Simulation summary

PET-OMat-S (machine-learned potential) run on HfInMg₂ in P4/mmm, tetragonal finished: atomic volume = 21.3 Å3/atom
WC run on antifluorite Mg₂Si, +1.2% uniaxial strain along [001] finished: atomic volume = 21.3 Å3/atom; vs measured: unstrained Mg2Si (Fm-3m): volume 21.22 Å³/atom (diffraction)
LDA run on GeRhZr₄ in I422, tetragonal finished: atomic volume = 18.7 Å3/atom
SevenNet-l3i5 (machine-learned potential) run on Au₂BaO₄ in I4₁/a, tetragonal finished: atomic volume = 16.1 Å3/atom; vs measured: volume 15.14 Å³/atom (diffraction)
TPSS run on HgTa₅ in P4/mmm, tetragonal finished: atomic volume = 18.5 Å3/atom
HSE06 run on Al₂As₂GaInSb₂ in Cm, monoclinic finished: atomic volume = 27.2 Å3/atom
PET-OMat-S (machine-learned potential) run on ZrRhAs in F-43m finished: atomic volume = 18.9 Å3/atom
PET-OMat-S (machine-learned potential) run on MgSe₅Sn₄ in R3̄m, rhombohedral, +0.5% biaxial strain in the (0001) plane finished: atomic volume = 26.6 Å3/atom
HSE06 run on Cd₂PbS₃ in P6₃mc, hexagonal finished: atomic volume = 28.5 Å3/atom
N12 run on CS₃Y₄ in I4/mmm, tetragonal finished: atomic volume = 19.2 Å3/atom
PBEsol run on In₂Ti₃W in P4/mmm, tetragonal finished: atomic volume = 17.5 Å3/atom
PET-OMAD-S (machine-learned potential) run on Cl₆Cs₂Zr in P3̄m1, trigonal, +0.5% uniaxial strain along [1-100] finished: atomic volume = 30.2 Å3/atom; vs measured: unstrained Cl6Cs2Zr (Fm-3m): volume 31.31 Å³/atom (diffraction)
SevenNet-l3i5 (machine-learned potential) run on C₃HfZr₂ in P3m1, trigonal finished: atomic volume = 16.5 Å3/atom
PBEsol run on CrCu₃ in Pm3̄m, cubic (remark: not the ground state) finished: atomic volume = 12.3 Å3/atom
PET-MAD-S 1.6+D3(BJ) (machine-learned potential) run on CaMgBiCl in R-3m finished: atomic volume = 27.7 Å3/atom
PBEsol run on GaPdSrZn in Cm, monoclinic (remark: doubtful: it relaxed to a cell whose proportions differ from the given one's by over 8%) finished: atomic volume = 22.2 Å3/atom
rev-vdW-DF2 run on Cs₂H₄KRb in P4/mmm, tetragonal finished: atomic volume = 27.6 Å3/atom
r²SCAN run on GaIn₃S₃Se₃ in R3, rhombohedral, -2% biaxial strain in the (0001) plane finished: atomic volume = 22.4 Å3/atom
HSE06 run on CdHg₄Se₃Te₂ in Imm2, orthorhombic, +0.8% biaxial strain in the (001) plane finished: atomic volume = 31.8 Å3/atom
LDA run on GaIn₂P₃ in I4̄m2, tetragonal, at 4 GPa finished: atomic volume = 22.0 Å3/atom
LDA run on Ga₂S₄Te in C2/m, monoclinic finished: atomic volume = 21.9 Å3/atom
LDA run on LiLuNiSn in F4̄3m, cubic finished: atomic volume = 15.6 Å3/atom
r²SCAN run on Fr₂I₅Na₃ in C2/m, monoclinic finished: atomic volume = 45.0 Å3/atom
r2SCAN+D3(BJ) run on AlB₂Ga₂P₅ in Cm, monoclinic finished: atomic volume = 16.3 Å3/atom
HSE12s run on Ir₃Rh in Pm3̄m, cubic finished: atomic volume = 13.7 Å3/atom
BEEF-vdW run on BaSrZn2In2 in Cm finished: atomic volume = 29.7 Å3/atom
SevenNet-l3i5 (machine-learned potential) run on C₃TaTiW in P3m1, trigonal finished: atomic volume = 10.7 Å3/atom
PBEsol run on Ba₂HSb in P4/nmm, tetragonal finished: atomic volume = 30.8 Å3/atom
MACE-MPA-0 (machine-learned potential) run on palladinite (OPd), +1% uniaxial strain along [001] finished: atomic volume = 13.0 Å3/atom; vs measured: unstrained OPd (P42/mmc): volume 12.23 Å³/atom (diffraction)
rigid-ion Morse (force field) run on MgO₂Zn in P3m1, trigonal finished: atomic volume = 11.8 Å3/atom
r²SCAN run on Li₂SbSe₂Te₂Y in P2/m, monoclinic finished: atomic volume = 26.4 Å3/atom
HSE06 run on Ca₂CoNiP₄Pd₂ in C222, orthorhombic finished: atomic volume = 15.7 Å3/atom